With HSE, we obtain for a Rb_i[0] center in rubidium magnesium iridium chloride (RbMgIrCl6) (P312, #149) (27-atom cell) a computed widest gap near the Fermi level of 2.889 eV, a computed gap between filled and empty levels of 0.000 eV, a net spin moment of the cell of 1 μB and a largest spin moment on one atom of 0.244 μB. Calculations on a Ba_Sr center in strontium zirconium titanium oxide (Sr2ZrTiO6) (C2/m, #12) (1 in 6) with sX-LDA yield a computed widest gap near the Fermi level of 4.075 eV and a computed gap between filled and empty levels of 4.075 eV. With DFT-LDA, we obtain for a V_Na[0] center in sodium copper arsenide (Na2CuAs) (Cmcm, #63) (32-atom cell) a computed widest gap near the Fermi level of 0.581 eV and a computed gap between filled and empty levels of 0.000 eV. With GGA-PBEsol, we obtain for a Na_Sr center in strontium tin oxide (Sr2SnO4) (P42/ncm, #138) (1 in 8) a computed widest gap near the Fermi level of 2.807 eV and a computed gap between filled and empty levels of 0.000 eV. Measurements on undoped Sr2SnO4 (Cmce) find an optical gap of 4.6 eV (roughly, at an unstated temperature, by optical absorption).